Simulation summary

According to DFT (r2SCAN), Tl6RuF12 (space group P-1) has a V/N of 19 Å^3/atom. At the r2SCAN+rVV10 level, C₁₀H₇N₃ (space group P-1) shows a V/N of 10 Å^3/atom. When it is measured, the volume is 10.56 Å³/atom (293 K, diffraction). According to DFT (r2SCAN), ordered Cs₀.₅K₁.₅ZnSn (space group Pm) has a V/N of 38 Å^3/atom. At the DFT (r2SCAN) level, ZrSbH (space group P-6m2) shows a V/N of 16 Å^3/atom. According to DFT (r2SCAN), Ca₂Ag₃Al (space group P6₃/mmc) has a V/N of 21 Å^3/atom. At the DFT (r2SCAN) level, Hf₃Ir₂In₃ (space group P-62m) shows a V/N of 20 Å^3/atom. At the DFT (r2SCAN) level, TaNb₁₄Mo (space group P4/mmm) shows a V/N of 18 Å^3/atom. According to DFT (r2SCAN), ordered K₂ZnGe₀.₅Si₀.₅ (space group Amm2) has a V/N of 31 Å^3/atom.